| Formula | Symmetry | Method | Result | experiment |
|---|---|---|---|---|
| TaTe2 | R-3m | r²SCAN+rVV10 | calculated fundamental gap including spin–orbit effects 0.00 eV | TaTe2 (C2/m): band gap 0 eV (metallic, no gap) |
| TlPdIO$_{6}$ | P312, trigonal | r²SCAN shifted to the HSE06 gap | refractive index at 589 nm (E ⊥ c) 2.59; refractive index n in the crystallographic c direction at λ = 589 nm 2.39 | - |
| NdP$_{3}$O$_{9}$·3H$_{2}$O | P$\bar{6}$, hexagonal | DFT-r2SCAN | formation energy per atom -2.03 eV/atom | - |
| SrNpN$_{3}$ | C2/m, monoclinic | DFT-r2SCAN | formation energy per atom -1.16 eV/atom | - |